Calculated properties

GGA-PBEsol run on Fe₇Ru (P6̄m2, No. 187), at 16 GPa finished: cell volume per atom = 9.9 Å³ per atom
rVV10 run on CaSrZrSnO₆ (F4̄3m, No. 216) finished: computed energy gap = 3.62 eV
PBE+U run on Co₂VMoO₈ (C2/m, No. 12) finished: magnetic moment per atom = 0.08 Bohr magnetons per atom
GGA-PBEsol run on Co₂Cu (I4/mmm, No. 139) finished: computed energy gap = 0.00 eV
rigid-ion Morse (force field) run on rutile GeO₂, uniaxial strain ε = -4.5% along [001] finished: cell volume per atom = 9.2 Å³ per atom; vs experimental value: unstrained GeO2 (P42/mnm): volume = 9.22 Å³/atom (diffraction)
DFT-LDA run on Rb₃Sb₂Cl₉ (P321, No. 150) finished: electron band mass = 0.88 mₑ
DFT-LDA run on Ge₅Si₂C₃ (Cm, No. 8), at 12 GPa finished: mean density of states in a window of roughly ±0.2 eV centred on EF = 0.234 states/eV per atom
EAM (force field) run on AlCu (Pmmn, No. 59), +2.4% isotropic strain within the (010) plane (remark: doubtful: it relaxed to a cell whose proportions differ from the given one's by over 8%) finished: cell volume per atom = 14.7 Å³ per atom; vs experimental value: unstrained AlCu (C2/m): volume = 14.03 Å³/atom (diffraction)
GGA-PBEsol run on InGaAl6N8 (Pm), -1.2% uniaxial strain along [010] finished: strain energy = 1.506 meV/atom, uniaxial stress (tension positive) = -3.534 GPa
GGA-PBEsol run on InGaAl₂Sb₄ (Cm, No. 8) finished: E_form = -0.11 eV/atom
PET-OMat-S (machine-learned potential) run on beta-brass (CuZn) finished: cell volume per atom = 13.0 Å³ per atom; vs experimental value: volume = 12.77 Å³/atom (diffraction)
PET-OMat-S (machine-learned potential) run on Cs₂Ba₃Sr₃ (R3m, No. 160) finished: E_form = 0.15 eV/atom
SevenNet-0 (machine-learned potential) run on Ge₃Si₅ (Pmm2, No. 25), +3% isotropic strain within the (001) plane (remark: without LO-TO splitting) finished: ω_max(Γ) = 372 cm^-1
PW91 run on Ti₂N₂O (Cmc2₁, No. 36) (remark: doubtful) finished: hole effective mass (harmonic mean over directions) = 2.019 mₑ
GGA-PBEsol run on BAlSb₂ (P3m1, No. 156) finished: lowest q = 0 optical phonon frequency ν_opt (minus sign if imaginary) = 47.74 cm^-1
r²SCAN run on InGaTeSe (Ima2, No. 46) finished: E_form = -0.46 eV/atom
GW (G0W0@PBE) run on Ga₄Se₃S (P3m1, No. 156) finished: computed energy gap = 1.75 eV
DFT-LDA run on Cs2PbSe3 (C2/m) (remark: doubtful) finished: electron band mass = 1.38 mₑ
GGA-PBE run on NaLaVO₄ (I4mm, No. 107), antiferromagnetic order between adjacent (001) planes finished: computed energy gap = 0.00 eV
LAK run on TiVCN (P4/mmm, No. 123) finished: mean density of states in a window of roughly ±0.2 eV centred on EF = 0.541 states/eV per atom, average Fermi velocity = 4.695 10⁵ m/s
GGA-PBEsol run on h-ScN (P6₃/mmc, No. 194), -3% strain along [0001], no Poisson relaxation finished: average nearest-neighbor distance = 2.131 Å, smallest first-neighbour distance of scandium = 2.131 Å, largest Sc–ligand distance in the first coordination shell = 2.160 Å
PET-OMat-S (machine-learned potential) run on In₂AlGaAs₄ (Pm, No. 6), +0.75% isotropic strain within the (010) plane finished: strain energy = 1.056 meV/atom, average in-plane stress (tensile positive) = 0.828 GPa
GGA-PBE run on Cu2CdZnO4 (Cm) finished: magnetic moment per atom = 0.21 Bohr magnetons per atom
GGA-PBEsol run on Au₂AgCu (Fm3̄m, No. 225), with the lattice vectors of Pt₂AgCu finished: average nearest-neighbor distance = 2.665 Å, average of the 8 shortest interatomic distances from the Au site = 2.665 Å
GGA-PBE run on HfZr (Cmmm) finished: lowest q = 0 optical phonon frequency ν_opt (minus sign if imaginary) = -64.00 cm^-1
WC run on NiCuAl (F-43m) finished: computed energy gap = 0.00 eV
GGA-PBE run on Rb₂PdCl₄ (P4/mmm, No. 123) (remark: without LO-TO splitting) finished: ω_max(Γ) = 309 cm^-1
GGA-PBEsol run on Fe₉CoPtPd (Pm, No. 6) finished: lattice parameter a = 5.004 Å, cell length b = 4.025 Å, lattice constant c = 7.144 Å, ρ = 9.967 g/cc, average nearest-neighbor distance = 2.456 Å, lattice parameter β (conventional cell) = 92.08 deg
r2SCAN+SOC run on ZrTi₃Si₄ (Pm, No. 6), +2.4% isotropic strain within the (100) plane finished: computed energy gap = 0.00 eV
r²SCAN run on SnSiO₃ (Pm3̄m, No. 221) finished: cell volume per atom = 9.9 Å³ per atom
PET-MAD-S 1.6 (machine-learned potential) run on Cd₅Mg₅S₂Se₈ (Cm, No. 8) finished: E_form = -1.14 eV/atom
PET-OMAD-S (machine-learned potential) run on Hg₂STe (P3m1, No. 156) finished: modulus of rigidity (Hill average) = 8.13 GPa, E_Hill = 23.06 GPa, elastic stiffness coefficient c11 = 61.87 GPa, elastic stiffness coefficient c12 = 40.87 GPa, elastic stiffness coefficient c13 = 33.68 GPa, elastic stiffness coefficient c33 = 81.45 GPa